Calculated properties

Within HSE06 hybrid DFT, RbScHfO4 (C2/m) is found to have a V/N of 15.2 Å^3/atom. Within r2SCAN meta-GGA, YPt2Si2 (I4/mmm) is found to have a V/N of 17.1 Å^3/atom. CdB2O4 (I-4) was studied in r2SCAN meta-GGA, where its V/N equals 9.3 Å^3/atom. IrNi4Re3 (P-6m2, #187) was studied in r2SCAN meta-GGA, where its V/N equals 12.7 Å^3/atom. Within r²SCAN+rVV10, ZnIn2S4 (P3m1) is found to have a V/N of 22.7 Å^3/atom. In experiments on ZnIn2S4 (R3m), the volume is 22.65 Å³/atom (diffraction). Ra2MgTeO6 (R-3m) was studied in r2SCAN meta-GGA, where its V/N equals 14.7 Å^3/atom. Within r²SCAN+rVV10, As3CsMn3Sr (P4/nmm, #129) is found to have a V/N of 23.9 Å^3/atom. Within HSEsol, AuAlSe2 (P42/m) is found to have a V/N of 28.5 Å^3/atom. Within r²SCAN+rVV10, titanium(III) oxyfluoride (Pmmn, #59) is found to have a V/N of 11.2 Å^3/atom. As2Ru2Sr (I4/mmm, #139) was studied in r2SCAN meta-GGA, where its V/N equals 19.9 Å^3/atom. Within r2SCAN meta-GGA, LiScS2 (R-3m) is found to have a V/N of 17.9 Å^3/atom. Within r²SCAN+rVV10, BaMgTe2 (I4/mcm, #140) is found to have a V/N of 33.0 Å^3/atom.